According to Stillinger-Weber (force field), Cd2SeTe [No. 115] has a single-crystal elastic constant C44 of 28.75 GPa, an isotropic Poisson ratio (VRH) of 0.281, a longitudinal wave speed cL in a polycrystal of 3.702 km/s, an aggregate shear-wave velocity VS of 2.044 km/s and an elastic Debye temperature θD of 216.5 K.
According to GGA-PBEsol, Al6N5P [No. 156] (+2% equibiaxial strain in (0001)) (remark: doubtful) has an E_strain of 8.815 meV/atom.
According to SCAN, Cu2TlTe2 [I4/mmm] has a density of states within about 0.2 eV of the Fermi energy of 0.304 states/eV per atom.
At the r²SCAN level, TiAl (titanium aluminide) [No. 129] (remark: without LO-TO splitting) shows a highest-frequency Γ mode without LO–TO splitting of 293 cm-1.
At the SevenNet-0 (machine-learned potential) level, TiTaAl2 [Pmmm] (at 3 GPa) shows an average volume per atom of 16.1 Å3/atom.
At the r²SCAN level, Pt [Fm-3m] shows a density of states within about 0.2 eV of the Fermi energy of 1.770 states/eV per atom and an average vF of 4.215 10⁵ m/s.
According to r²SCAN+D3(BJ)-ATM, WNbS2Se2 [No. 156] has a density of states within about 0.2 eV of the Fermi energy of 0.444 states/eV per atom.
According to GGA-PBEsol, W3Ru [No. 10] has a density of states within about 0.2 eV of the Fermi energy of 0.868 states/eV per atom and an average vF of 4.453 10⁵ m/s.
According to LAK, TaWSSe3 [No. 156] has a density of states within about 0.2 eV of the Fermi energy of 0.400 states/eV per atom.
Measurements on unstrained Ga0.5In0.5P (alloy, F-43m) find a band gap of 1.9 eV (298 K, direct, random alloy (disordered Ga/In)). According to GGA-PBE, InGaP2 [No. 156] (+5.4% [1-100]/[11-20] shear strain) has a theoretical minimum direct band gap of 0.302 eV.
At the GGA-PBEsol level, β-silicon nitride [No. 176] (+1.5% [11-20]/[1-100] shear strain) shows an average distance from each atom to its closest neighbor of 1.736 Å, a minimum first-shell coordination distance d_min of Si of 1.732 Å and a maximum distance from Si to its first-shell neighbors of 1.744 Å.
Measurements on CaCO3 (Pnma) find a = 7.158, b = 8.476, c = 4.129 Å (diffraction, on the paper's own axes). Measurements on unstrained CaCO3 (aragonite, Pnma) find a density of 2.95 g/cm³. According to r²SCAN, CaCO3 (calcium carbonate) [No. 62] (+1.6% equibiaxial strain in (001)) has a unit cell dimension a of 6.707 Å, a unit cell dimension b of 8.653 Å, a lattice constant c of 4.331 Å, a density ρ of 2.645 g/cm³, an average distance from each atom to its closest neighbor of 1.507 Å and a minimum first-shell coordination distance d_min of C of 1.283 Å.
According to GGA-PBE, Ni2ReSn [Fm-3m] (remark: without LO-TO splitting) has a highest-frequency Γ mode without LO–TO splitting of 185 cm-1.
As measured, Na2SrV4O12 (P4/nbm) has a volume of 14.77 Å³/atom (diffraction). At the MACE-MPA-0 (machine-learned potential) level, Na2SrV4O12 [No. 125] shows an average volume per atom of 15.7 Å3/atom.
According to r²SCAN, YGa3 [No. 221] (in the ScGa3 lattice) has a density of states within about 0.2 eV of the Fermi energy of 0.380 states/eV per atom.
According to SevenNet-l3i5 (machine-learned potential), TiIr3O8 [C2/m] has a bulk modulus B of 232 GPa.
Experimentally, PbSnO3 (Fd-3m) has a band gap of 2.8 eV (powder, UV-vis diffuse reflectance). At the PW91 level, cubic perovskite lead metastannate shows a theoretical minimum direct band gap of 1.958 eV.
At the MACE-MPA-0 (machine-learned potential) level, Pb2ZrTiO6 (PZT 50/50) [No. 38] (+4.5% equibiaxial strain in (001)) shows an average volume per atom of 15.1 Å3/atom.
At the LDA level, VSSe [No. 187] (in the MoSSe lattice) shows a magnetization M of 0.17 μB/atom.
According to GGA-PBEsol, LiNbF3 [No. 148] has an average volume per atom of 10.5 Å3/atom.
At the GGA-PBEsol level, Ba3RhSbO7 [No. 107] (remark: doubtful) shows a density of states within about 0.4 eV of the Fermi energy of 0.247 states/eV per atom.
According to GGA-PBE, Ba2HfZrO6 [Fm-3m] (+3% uniaxial strain along [110]) has an average volume per atom of 15.3 Å3/atom.
Experimentally, SrCu2As2 (I4/mmm) has a = 4.272, c = 10.2 Å (ThCr2Si2-type tetragonal, 300 K, powder XRD). According to GGA-PBEsol, SrCu2As2 [No. 139] has a density ρ of 6.546 g/cm³, an average distance from each atom to its closest neighbor of 2.608 Å, a unit cell dimension a of 4.142 Å, a lattice constant c of 10.78 Å and an average of the 4 shortest interatomic distances from the Cu site of 2.450 Å.
At the LDA level, MgCd2Zn3O6 [No. 156] (-1% equibiaxial strain in (0001)) (remark: doubtful) shows a minimum first-shell coordination distance d_min of O of 1.902 Å.